Simulation summary

Calculations on VAlO₄ (space group P1̄) with r2SCAN+U yield an E_f of -2.79 eV/atom.
With hybrid DFT (HSE06), we obtain for ordered CuIn₀.₅Al₀.₅Te₂ (space group I4̄) an E_f of -0.47 eV/atom.
With DFT (r2SCAN), we obtain for W₁₈CoZn₁₇N₃₆ (space group P3̄m1) an E_f of -0.40 eV/atom.
Calculations on LaSb₃O₉ (space group Cmcm) with hybrid DFT (HSE06) yield an E_f of -1.85 eV/atom.
With HSEsol, we obtain for Hg₇SrCs₁₆I₈Br₂₄ (space group Cm) an E_f of -1.42 eV/atom.
Calculations on BaPdP2O7 (space group Pnma) with DFT (r2SCAN) yield an E_f of -2.37 eV/atom.
With DFT (r2SCAN), we obtain for ZnBa₄O (space group R3̄m) an E_f of -0.82 eV/atom.
With DFT (r2SCAN), we obtain for Ni47PdCu16 (space group I4/mmm) an E_f of 0.05 eV/atom.
With DFT (r2SCAN), we obtain for Nb₂CaO₆ (space group C2/m) an E_f of -3.11 eV/atom. Experimentally, Nb2CaO6 (Pbcn) has a formation enthalpy of -2664 kJ/mol (powder, 298.15 K).
Calculations on rutile-type FeF₂ with DFT (r2SCAN) yield an E_f of -2.37 eV/atom. When FeF2 (P42/mnm) is measured, the formation enthalpy is -705.8 kJ/mol (298.15 K).
With r2SCAN+rVV10, we obtain for TiTeSe (space group P3m1) an E_f of -1.07 eV/atom.
With DFT (r2SCAN), we obtain for Al₃Fe₂ (space group I4/mmm) an E_f of -0.20 eV/atom.